First-principles data

Compound; Symmetry; Case; measured; Functional; Remark; Result
rhombohedral perovskite LaCuO3; -; uniaxial strain ∥ [0001]: -2.4%; unstrained LaCuO3 (R-3c): volume 11.54 Å³/atom (diffraction); mBEEF; -; volume 11.5 A^3/atom
NaLi2AcP2; #164; -; -; r2SCAN+D3(BJ); without LO-TO splitting; maximum zone-center phonon frequency (no LO-TO splitting) 380 cm^-1
Au2HgGeS2Te2; Fmm2; -; -; r2SCAN+rVV10; doubtful: the gap is so narrow that the bands may be crossed or inverted; theoretical minimum direct energy gap 0.029 eV
CaMgSe2; P4/mmm; -; -; PET-OMAD-S+D3(BJ) (machine-learned potential); -; lowest optical phonon frequency at Γ (imaginary shown as negative) 68.46 cm^-1
Ba2NiAgN; #123; -; -; optB88-vdW; -; volume 24.0 A^3/atom
KF2; #139; -; -; LDA; -; "density of states within about 0.2 eV of the Fermi energy 1.538 states/eV per atom; average Fermi velocity 0.783 10⁵ m/s"
Na2TaNbO6; Imm2; -; -; PBEsol; -; volume 12.3 A^3/atom
CaScPt2; #38; -; -; PBEsol; -; theoretical energy band gap 0.00 eV
AuInS2; #166; -; -; MACE-MPA-0 (machine-learned potential); -; "Voigt–Reuss–Hill shear modulus 16.74 GPa; Young's modulus E in the Hill approximation 46.14 GPa; elastic constant C11 69.42 GPa; elastic constant C12 40.07 GPa; elastic constant C13 51.73 GPa; elastic constant C33 215.2 GPa"
RbGaAsH; #156; -; -; HSE06; -; theoretical energy band gap 1.73 eV
ordered Bi2Se0.5Te2.5; #166; -; -; rVV10; -; theoretical minimum direct energy gap 0.158 eV
SrMgZn2F8; Cmmm; +0.8% biaxial strain in the (001) plane; -; PET-MAD-S 1.6 (machine-learned potential); -; "ΔE vs. the undeformed cell 0.749 meV/atom; average of the two in-plane principal stresses (tension taken as positive) 1.131 GPa"
AgCuPS4; #82; -4.5% (001) biaxial strain, out-of-plane dimension fixed; -; LDA; -; "density of states within about 0.2 eV of the Fermi energy 0.771 states/eV per atom; ΔE vs. the undeformed cell 22.26 meV/atom; average of the two in-plane principal stresses (tension taken as positive) -4.201 GPa"
strontium carbonate; #160; -; -; BEEF-vdW; -; theoretical minimum direct energy gap 4.725 eV
Ga2O3; Pbcn; -1% uniaxial strain along [001]; -; MACE-MPA-0 (machine-learned potential); -; lowest optical phonon frequency at Γ (imaginary shown as negative) 132.9 cm^-1
fluorite-type purple plague; -; -; volume 18.00 Å³/atom (diffraction); EAM (force field); -; volume 19.9 A^3/atom
ordered MgAuAl0.75Ga0.25; #215; -; -; PBEsol; -; lowest optical phonon frequency at Γ (imaginary shown as negative) 71.18 cm^-1
NaDyS2; #166; -; -; LDA+U; -; maximum local spin moment 4.945 μB
ZrHgTe2; #166; same cell size and shape as ZrHgSe2; -; LAK; -; "density of states within about 0.2 eV of the Fermi energy 0.241 states/eV per atom; average Fermi velocity 5.807 10⁵ m/s"
ScSb3Se2Te4; #6; -; -; r2SCAN+D3(BJ); -; volume 30.6 A^3/atom
α-AgGaO2; R-3m; +6.75% shear strain between [1-100] and [11-20]; -; PBEsol; -; "average nearest-neighbor distance 1.990 Å; min. Ag–1NN distance 2.083 Å; distance from silver to the furthest atom in its first coordination sphere 2.083 Å"
V3Te2; #139; -; -; rVV10; -; "elastic constant C33 68.39 GPa; elastic constant C44 9.73 GPa; Poisson's ratio (Voigt–Reuss–Hill average) 0.307"
rhodium(III) bromide; #12; under 2 GPa; -; HSE06+D3; -; theoretical energy band gap 2.54 eV
ordered Cd0.25Zn0.75Se0.75Te0.25; #160; -; -; LDA; -; elastic-constant Debye temperature T_D 239.9 K